Crystal; Space group; System; experiment; Theory; Remark; Result
AlB5N3P3; Cm; -; -; PBE+D3(BJ); doubtful; hole eff. mass (directional harmonic avg.) 0.432 m_e
LaLu2TiO6; P3m1; -; -; PBE; -; formation energy from the elements -3.24 eV/atom
Al1 As8 B7; #44; -; -; LAK; -; calculated minimum direct energy gap 0.621 eV
AlTa₅C₆ (aluminum tantalum carbide); #164; -; -; r2SCAN; -; formation energy from the elements -0.58 eV/atom
B2 IrAl; #221; under 6 GPa; "IrAl (Pm-3m) at ambient pressure: a = 2.988 Å (polycrystal, X-ray diffraction); IrAl (Pm-3m) at ambient pressure: density = 13.709 g/cm³ (X-ray)"; PBE; -; "a-axis length 2.991 Å; crystallographic density Dx 13.60 g cm⁻³; mean nearest-neighbour (NN) spacing 2.591 Å; shortest bond length from Ir to its first coordination sphere 2.591 Å; longest Ir bond length in the first coordination shell 2.591 Å; volume change -2.425 %"
Ge1 O2 Sn1; #99; -; -; HSE06@PBE; -; calculated minimum direct energy gap 1.605 eV
In₂Ga₃AlP₆ (indium gallium aluminum phosphide); #8; -; -; PET-OMat-S (machine-learned potential); -; compression modulus 69 GPa
CdZnTe₂ (cadmium zinc telluride); #115; -1.5% [100] uniaxial strain; -; bond-order (force field); without LO-TO splitting; highest optical phonon frequency at Γ 238 cm-1
FeNi7; Cmmm; +2.4% uniaxial strain along [001]; -; EAM (force field); -; V/N 11.1 Å³ per atom
Ga2 In2 P3 Sb1; #38; -2.4% [100] uniaxial strain; -; PBEsol; -; calculated band gap Eg 0.00 eV
Cs1 F1 La1 N1; #160; +1.5% [112̄0] uniaxial strain; -; PBE; -; calculated minimum direct energy gap 1.457 eV
TiVO₄ (titanium vanadium oxide); #7; under +2.25% shear between [001] and [010]; -; PBEsol; -; "mean nearest-neighbour (NN) spacing 1.853 Å; shortest bond length from Ti to its first coordination sphere 1.836 Å; longest Ti bond length in the first coordination shell 2.156 Å"
intermetallic PtAu; #187; under biaxial strain of +1.5% in the (0001) plane; -; r2SCAN; -; V/N 16.6 Å³ per atom
Ni₂TlGaO₅ (nickel thallium gallium oxide); #63; -; -; PBE+U; -; V/N 12.6 Å³ per atom
ScCrH2; Pmmm; -; -; PBEsol; -; "a-axis length 2.972 Å; length of lattice vector b 3.182 Å; lattice parameter c 4.233 Å; crystallographic density Dx 4.105 g cm⁻³; mean nearest-neighbour (NN) spacing 1.813 Å; shortest bond length from H to its first coordination sphere 1.757 Å"
MgGe2HfO5; P3m1; -; -; PBE; -; hole eff. mass (directional harmonic avg.) 4.494 m_e
Br3 Si1; #12; -; volume = 33.76 Å³/atom (173 K, diffraction); r²SCAN+D3(BJ); -; V/N 33.5 Å³ per atom
intermetallic CaHfCu₁₀; #191; -; -; PET-OMat-S (machine-learned potential); -; compression modulus 114 GPa
Ca₂AlTaO₆ (calcium aluminum tantalum oxide); #123; -; -; rev-vdW-DF2; doubtful: it includes the strain energy of another functional's geometry; formation energy from the elements -3.24 eV/atom
Br1 F1 Na1; #139; -; -; LDA; doubtful: the cell is unstable against strain in DFT; "elastic stiffness coefficient c11 77.48 GPa; elastic stiffness coefficient c12 3.52 GPa; elastic stiffness coefficient c13 14.87 GPa; elastic stiffness coefficient c33 108.1 GPa; elastic stiffness coefficient c44 -12.44 GPa"
Ge1 Si1 Sn2 Te8; #47; -; -; TPSS; -; electronic density of states near the Fermi level (within about 0.4 eV) 0.725 states/eV per atom
Li1 Na1 Nb1 O6 Ta1; #146; -; -; PBEsol; doubtful; me* 2.22 m_e
Sr2CoVO6; P4/mmm; at 4 GPa; -; MACE-MPA-0 (machine-learned potential); -; V/N 11.5 Å³ per atom
Ti₂InN MAX phase; -; +1.5% [0001] uniaxial strain; -; r2SCAN; -; V/N 14.4 Å³ per atom
L12 Fe₃Ge; -; -; -; LDA; without LO-TO splitting; highest optical phonon frequency at Γ 298 cm-1
BaCdFeH₆ (barium cadmium iron hydride); #216; -; -; GW (G₀W₀@PBE); -; calculated band gap Eg 1.85 eV
zinc blende HgSe; -; -; shear modulus = 14.8 GPa (isotropic average of measured elastic constants), C11 = 69 GPa (0 K, 10 MHz ultrasonic pulse-echo), C12 = 44 GPa (cubic), C44 = 22 GPa (cubic), Poisson's ratio = 0.361 (isotropic average of measured elastic constants); LDA; -; "Hill shear modulus 14.89 GPa; E_VRH 41.10 GPa; elastic stiffness coefficient c11 67.25 GPa; elastic stiffness coefficient c12 51.96 GPa; elastic stiffness coefficient c44 23.22 GPa; Poisson's ratio (Voigt–Reuss–Hill average) 0.380"
Co1 La1 O2 Se1; #25; -; -; PBE; -; electronic density of states near the Fermi level (within about 0.2 eV) 0.586 states/eV per atom
OsCoSb4; P2/m; -; -; LDA; doubtful; electronic density of states near the Fermi level (within about 0.2 eV) 0.174 states/eV per atom
intermetallic CdPt₂; #227; -; -; PBE; -; "crystallographic density Dx 15.37 g cm⁻³; mean nearest-neighbour (NN) spacing 2.832 Å; a-axis length 7.574 Å; average distance from the Cd site to its 16 nearest neighbors 3.175 Å"
MgZn4O5; R3m; -; -; LDA; -; formation energy from the elements -2.00 eV/atom
intermetallic LiGa₂; #191; -; -; PBEsol; -; "elastic stiffness coefficient c33 68.74 GPa; elastic stiffness coefficient c44 10.67 GPa; Poisson's ratio (Voigt–Reuss–Hill average) 0.343; speed of sound (longitudinal, polycrystalline) 3.943 km s⁻¹; aggregate shear-wave velocity VS 1.929 km s⁻¹; Debye characteristic temperature from elastic data 254.1 K"